Simulation summary

orthorhombic Al$_2$SiO$_5$ (#58); mBEEF (remark: doubtful: it includes the strain energy of another functional's geometry); formation energy from the elements: -3.26 eV per atom [observed: formation enthalpy = -2592 kJ/mol (298 K, NIST-JANAF thermochemical tables)]
orthorhombic TaIr$_2$ (#65); r²SCAN; formation energy from the elements: -0.72 eV per atom
rhombohedral Ge$_6$SnSe$_8$ (#148); rVV10; formation energy from the elements: -0.21 eV per atom
trigonal Rb$_2$GeF$_6$ (#164); SevenNet-0 (machine-learned potential); formation energy from the elements: -2.73 eV per atom
monoclinic Ca$_4$Al$_3$GaO$_{10}$ (#8); r²SCAN; formation energy from the elements: -3.18 eV per atom
rhombohedral Sn$_4$Cd$_3$HgSe$_8$ (#160); r2SCAN+D3(BJ); formation energy from the elements: -0.35 eV per atom
Ca2MgTe3 (Immm); GGA-PBEsol; formation energy from the elements: -1.35 eV per atom
Sc3PdGa5 (P-62m); HSE; formation energy from the elements: -0.84 eV per atom
orthorhombic MgHg$_4$STe$_4$ (#44); mBEEF (remark: doubtful: it includes the strain energy of another functional's geometry); formation energy from the elements: -0.43 eV per atom
rhombohedral PdAu$_{12}$In$_6$ (#148); optB86b-vdW (remark: doubtful: it includes the strain energy of another functional's geometry); formation energy from the elements: -0.11 eV per atom
ScIn2N3 (Immm); r2SCAN+rVV10+SOC; formation energy from the elements: -0.73 eV per atom
orthorhombic MnPd$_4$CuNi$_3$ (#42); HSE (remark: doubtful: it includes the strain energy of another functional's geometry); formation energy from the elements: -0.27 eV per atom
hexagonal Cu$_7$Ag (#187); r²SCAN; formation energy from the elements: 0.07 eV per atom
orthorhombic Cu$_2$GeTe$_3$ (#44); MACE-MPA-0 (machine-learned potential); formation energy from the elements: -0.12 eV per atom [observed: Cu2GeTe3 (phase not stated): formation enthalpy = -92 kJ/mol (298 K, EMF)]
cubic BeO$_2$ (#205); HSE; formation energy from the elements: -1.44 eV per atom
tetragonal YCu$_4$ (#139); DFT-LDA (remark: doubtful: it includes the strain energy of another functional's geometry); formation energy from the elements: -0.11 eV per atom
orthorhombic Ag$_2$In$_2$GaSn$_3$ (#21); r2SCAN+SOC; formation energy from the elements: 0.17 eV per atom
orthorhombic SrMgH$_4$ (#36); r2SCAN+rVV10 (remark: doubtful: it includes the strain energy of another functional's geometry); formation energy from the elements: -0.51 eV per atom
monoclinic Mg$_6$STe$_3$Se$_2$ (#12); PET-OMat-S (machine-learned potential); formation energy from the elements: -1.02 eV per atom
tetragonal ZrFe$_4$Si$_2$ (#136); HSE (remark: doubtful: it includes the strain energy of another functional's geometry); formation energy from the elements: -0.35 eV per atom
orthorhombic SrCa$_3$Se$_4$ (#74); HSE; formation energy from the elements: -2.21 eV per atom
TaNbW2 (F-43m); r²SCAN; formation energy from the elements: -0.06 eV per atom
rhombohedral CdHg$_3$Se$_2$Te$_2$ (#160); HSE (remark: doubtful: it includes the strain energy of another functional's geometry); formation energy from the elements: -0.39 eV per atom
tetragonal TiAl$_4$ (#87); r²SCAN (remark: doubtful: it includes the strain energy of another functional's geometry); formation energy from the elements: -0.24 eV per atom
monoclinic CsRbAg$_6$Te$_2$S$_2$ (#8); HSE; formation energy from the elements: -0.50 eV per atom
monoclinic CaHOAt (#12); TM (remark: doubtful: it includes the strain energy of another functional's geometry); formation energy from the elements: -1.83 eV per atom
TaV2Pt (Ama2); SCAN+rVV10 (remark: doubtful: it includes the strain energy of another functional's geometry); formation energy from the elements: -0.61 eV per atom
hexagonal UPt$_2$Sn (#194); MACE-MPA-0 (machine-learned potential); formation energy from the elements: -0.53 eV per atom
monoclinic GeO$_2$ (#12); SevenNet-0+D3(BJ) (machine-learned potential); formation energy from the elements: -1.72 eV per atom [observed: GeO2 (phase not stated): formation enthalpy = -131.7 kcal/mol (298 K)]
orthorhombic AgMnZrS$_4$ (#74); HSE (remark: not the ground state; doubtful: it includes the strain energy of another functional's geometry); formation energy from the elements: -1.03 eV per atom
triclinic HMnCl$_3$ (#2), 2D sheet, 1L nanosheet; r2SCAN+rVV10 (remark: not the ground state); formation energy from the elements: -1.21 eV per atom
monoclinic MnAg$_8$Cu$_2$ (#12); r²SCAN; formation energy from the elements: 0.07 eV per atom